Calculated properties

- ZnCd₂BeTe₄ (space group R3m, No. 160): BEEF-vdW volume 31.7 Å³/atom
- MoTiSi₄ (space group P4/mmm, No. 123): DFT-LDA volume 13.3 Å³/atom
- VCaO₃ (space group R3̄c, No. 167): MACE-MPA-0 (machine-learned potential) volume 11.3 Å³/atom
- K₃P (space group P6₃/mmc, No. 194): BLYP volume 37.7 Å³/atom
- CsPO₃ (space group Immm, No. 71): r²SCAN volume 21.9 Å³/atom
- AlAu₂Zn (space group P6₃/mmc, No. 194): SOGGA volume 16.6 Å³/atom
- V₃NbC₄ (space group Pmm2, No. 25): HSE volume 11.8 Å³/atom
- SnRb₂H₆ (space group P3̄m1, No. 164): GGA-PBEsol volume 15.3 Å³/atom
- L21 GaRu₂V: DFT-LDA volume 12.9 Å³/atom
- Nb₃HfC₂P₂ (space group P3m1, No. 156): PET-MAD-S 1.6 (machine-learned potential) volume 14.0 Å³/atom
- cubic BAs: GFN1-xTB (tight binding) volume 13.1 Å³/atom [expt.: volume 13.63 Å³/atom (diffraction)]
- GaZnYMg (space group F4̄3m, No. 216): BEEF-vdW volume 20.6 Å³/atom
- CoB (space group Pnma), -3% biaxial strain in the (010) plane: GGA-PBEsol volume 7.3 Å³/atom [expt.: unstrained CoB (Pnma): volume 7.86 Å³/atom (diffraction)]
- GaZnMg₂Ba (space group I4mm, No. 107): AM05 volume 25.3 Å³/atom
- RhZrHf₂ (space group P4/mmm, No. 123), -1.6% uniaxial strain parallel to [110]: HSEsol+SOC volume 19.2 Å³/atom
- Pd4SnBi (space group F-43m): PET-MAD-S 1.6 (machine-learned potential) volume 18.4 Å³/atom
- AlCuCOCl₄ (space group P1̄, No. 2), +0.5% uniaxial strain parallel to [100]: r2SCAN+D4 volume 23.2 Å³/atom [expt.: unstrained AlCuCOCl4 (P-1): volume 24.41 Å³/atom (298 K, diffraction)]
- GaLaSi₂ (space group P3̄m1, No. 164): optPBE-vdW volume 22.1 Å³/atom
- LuTaS4 (space group C2/c), +1% uniaxial strain along [001]: HSE12+SOC volume 21.1 Å³/atom
- epsilon-Ti₂N (space group P4₂/mnm, No. 136), ε_biax = -2% in the (110) plane: MACE-MPA-0 (machine-learned potential) volume 12.0 Å³/atom [expt.: unstrained Ti2N (P42/mnm): volume 12.37 Å³/atom (diffraction)]
- Hf5BN4 (space group I4/m): PET-OMAD-S (machine-learned potential) volume 11.8 Å³/atom
- Al₂PSb (space group R3m, No. 160): GGA-PBEsol volume 24.5 Å³/atom
- Au₈Ni (space group I4/mmm, No. 139): r²SCAN volume 16.8 Å³/atom
- MgSbO₂F (space group P2₁/m, No. 11), +2% uniaxial strain parallel to [001]: r2SCAN+rVV10+SOC volume 13.1 Å³/atom
- NaKTeBr₆ (space group P312, No. 149), +0.5% uniaxial strain parallel to [112̄0]: PET-OMat-S (machine-learned potential) volume 39.0 Å³/atom
- Zn₂RuTi₃ (space group P4/mmm, No. 123): r²SCAN volume 14.9 Å³/atom
- Ga₂Te₂BrI (space group Cm, No. 8): rVV10 volume 34.2 Å³/atom
- Cd₂MgSe₃ (space group Cmc2₁, No. 36), ε_biax = -1% in the (001) plane: HSE volume 27.8 Å³/atom
- GaB₂N₃ (space group P3m1, No. 156): r²SCAN volume 7.6 Å³/atom
- Sn₂C₃ (space group I4̄m2, No. 119): MACE-MPA-0 (machine-learned potential) volume 14.0 Å³/atom
- scheelite-type ZrSiO₄, ε_biax = +0.8% in the (001) plane: GGA-PBEsol volume 9.9 Å³/atom [expt.: unstrained ZrSiO4 (I41/a): volume 10.09 Å³/atom (diffraction)]
- alpha-quartz SiO₂ (space group P3₂21, No. 154), pressure: 4 GPa: Vashishta (force field) volume 11.5 Å³/atom [expt.: SiO2 (P3121) at ambient pressure: volume 12.56 Å³/atom (diffraction)]